Calculated properties

compound  symmetry  case  functional  remark  result  experiment
C3H5Cl5NNb  Pna21  -  HISS  -  calculated band gap 4.13 eV  -
Ta3V2CN4  P3m1  -  BEEF-vdW  -  formation energy -0.87 eV per atom  -
CuAu-ordered CuInS2  P-4m2  -1.6% biaxial strain in the (001) plane  HSE06 hybrid DFT  -  calculated band gap 1.29 eV  unstrained CuInS2 (chalcopyrite, I-42d): band gap 1.53 eV
YCuSTe  P2_1/c  -  DFT (PBEsol)  -  bulk modulus 74 GPa  -
Lu6NiIn2  P-62m  -  r2SCAN meta-GGA  -  density of states within about 0.2 eV of the Fermi level 1.074 states/eV per atom  -
Pb3Cd2Se5  R-3m  on the lattice of Pb3Cd2S5  HSE06 hybrid DFT  -  calculated band gap 0.74 eV  -
MnPt4Li3  Pmmm  -  DFT-LDA  -  magnetic moment 0.51 μB per atom  -
LaMnAl  Imma  -  r2SCAN meta-GGA  -  magnetic moment 0.00 μB per atom  -
SrEuGa8  C2/m  -  r2SCAN meta-GGA  doubtful: it includes the strain energy of another functional's geometry  formation energy -0.49 eV per atom  -
Cu3AsS4  P-43m  -0.8% biaxial strain in the (001) plane  HSE06 hybrid DFT  -  calculated band gap 0.00 eV  unstrained Cu3AsS4 (Pmn21): band gap 1.24 eV
Ti7Cr  I4/mmm  -  HSE06 hybrid DFT  -  density of states within about 0.2 eV of the Fermi level 1.185 states/eV per atom  -
RbKSrCr2O8  R3m  -  r2SCAN meta-GGA  -  volume 15.5 Å³ per atom  -